Calculated properties

crystal & symmetry & case & theory & remark & result & experiment \\
\hline
LaZn2GaAl & Imm2 & - & DFT-PBEsol & - & DOS within ~0.2 eV of E_F 0.291 states/eV per atom & - \\
Lu5BiSe4 & No. 71 & - & DFT-PBEsol & - & DOS within ~0.2 eV of E_F 0.422 states/eV per atom; Voigt–Reuss–Hill shear modulus 32.18 GPa; polycrystalline Young's modulus (Hill) 85.54 GPa; ν (Hill average) 0.329; isotropic aggregate V_P 3.527 km s⁻¹; shear sound speed (polycrystalline) 1.780 km s⁻¹ & - \\
CoPt2 & No. 139 & -1% isotropic strain within the (001) plane & DFT (LDA) & - & DOS within ~0.2 eV of E_F 0.966 states/eV per atom; average band velocity magnitude at E_F 4.338 10⁵ m/s; near-E_F spin polarization -34.21 %; maximum local spin moment 1.873 μ_B & - \\
CsCl-type RhIn & No. 221 & +1% isotropic strain within the (110) plane & DFT-PBEsol & - & DOS within ~0.2 eV of E_F 0.595 states/eV per atom; average band velocity magnitude at E_F 3.850 10⁵ m/s; energy relative to the unstrained structure 2.005 meV per atom; mean in-plane stress (negative in compression) 2.170 GPa & - \\
Fe3CoSi4 & R3 & - & optB88-vdW & - & DOS within ~0.2 eV of E_F 0.771 states/eV per atom; near-E_F spin polarization 27.39 %; maximum local spin moment 0.358 μ_B & - \\
Sc2OsNi & No. 123 & - & hybrid DFT (HSE06) & doubtful & DOS within ~0.2 eV of E_F 0.287 states/eV per atom & - \\
Ru5CoAl4 & No. 123 & - & DFT (r2SCAN) & - & DOS within ~0.2 eV of E_F 0.628 states/eV per atom; near-E_F spin polarization 11.32 %; maximum local spin moment 2.338 μ_B & - \\
Ni (nickel) & - & -0.75% strain applied along the [111] axis & OFR2 & - & DOS within ~0.2 eV of E_F 1.473 states/eV per atom; average band velocity magnitude at E_F 3.046 10⁵ m/s; near-E_F spin polarization -78.28 %; maximum local spin moment 0.675 μ_B; energy relative to the unstrained structure 0.634 meV per atom; stress along the uniaxial loading direction (positive for tension) -2.747 GPa & unstrained Ni (Fm-3m): ordered moment 0.62 μB (for Ni, neutron scattering) \\
Sc4SnSe3 & No. 65 & - & HISS & - & DOS within ~0.2 eV of E_F 0.292 states/eV per atom; Voigt–Reuss–Hill shear modulus 51.85 GPa; polycrystalline Young's modulus (Hill) 128.6 GPa; ν (Hill average) 0.240; isotropic aggregate V_P 5.407 km s⁻¹; shear sound speed (polycrystalline) 3.164 km s⁻¹ & - \\
Ag2Te2Se & No. 12 & - & DFT (LDA) & - & DOS within ~0.2 eV of E_F 0.549 states/eV per atom & - \\
TiRuRhTl & No. 216 & - & DFT (LDA) & - & DOS within ~0.2 eV of E_F 0.185 states/eV per atom; average band velocity magnitude at E_F 3.545 10⁵ m/s; Voigt–Reuss–Hill shear modulus 73.95 GPa; polycrystalline Young's modulus (Hill) 199.2 GPa; stiffness matrix element C11 294.7 GPa; stiffness matrix element C12 177.2 GPa & - \\
CrPt7 & No. 139 & - & DFT (r2SCAN) & - & DOS within ~0.2 eV of E_F 1.313 states/eV per atom; near-E_F spin polarization 35.74 %; maximum local spin moment 3.126 μ_B & - \\
Sr2NiI & No. 11 & - & OFR2 & - & DOS within ~0.2 eV of E_F 0.584 states/eV per atom & - \\
La2RhIn4Ge2 & I4/mmm & - & r2SCAN+rVV10 & - & DOS within ~0.2 eV of E_F 0.407 states/eV per atom & - \\
IrPtAg2Al4 & No. 99 & +1.5% strain applied along the [100] axis & hybrid DFT (HSE06) & - & DOS within ~0.2 eV of E_F 0.214 states/eV per atom; energy relative to the unstrained structure 1.613 meV per atom; stress along the uniaxial loading direction (positive for tension) 2.160 GPa & - \\
HfZr3Pb2As2 & No. 156 & - & DFT (LDA) & - & DOS within ~0.2 eV of E_F 0.774 states/eV per atom & - \\
WCo3Si4 & R3 & - & LAK & - & DOS within ~0.2 eV of E_F 0.700 states/eV per atom & - \\
VPt4Si5 & P3m1 & +0.8% biaxial strain in the (0001) plane & DFT (r2SCAN) & - & DOS within ~0.2 eV of E_F 0.330 states/eV per atom; energy relative to the unstrained structure 1.940 meV per atom; mean in-plane stress (negative in compression) 2.462 GPa & - \\
CuAu5In2 & Pmm2 & - & r2SCAN-L & - & DOS within ~0.2 eV of E_F 0.320 states/eV per atom & - \\
TiCo4Al3 & No. 123 & +1.2% isotropic strain within the (110) plane & DFT (r2SCAN) & - & DOS within ~0.2 eV of E_F 0.577 states/eV per atom; energy relative to the unstrained structure 3.555 meV per atom; mean in-plane stress (negative in compression) 4.369 GPa & - \\
Hf3NiN & No. 63 & - & WC & - & DOS within ~0.2 eV of E_F 0.447 states/eV per atom & - \\
manganese aluminum boride MAB phase & - & +1.2% isotropic strain within the (100) plane & DFT-PBEsol & - & DOS within ~0.2 eV of E_F 0.528 states/eV per atom; near-E_F spin polarization 36.46 %; maximum local spin moment 0.442 μ_B; energy relative to the unstrained structure 2.830 meV per atom; mean in-plane stress (negative in compression) 4.117 GPa & unstrained Mn2AlB2 (Cmmm): ordered moment 0.71 μB (for Mn, 1.6 K, neutron powder diffraction) \\
TiRe2S4Se2 & No. 156 & 4 GPa & r2SCAN+D3(BJ) & - & DOS within ~0.2 eV of E_F 0.610 states/eV per atom & - \\
LaNi & No. 63 & +2% isotropic strain within the (001) plane & v2-sregTM & - & DOS within ~0.2 eV of E_F 0.911 states/eV per atom; average band velocity magnitude at E_F 3.650 10⁵ m/s & - \\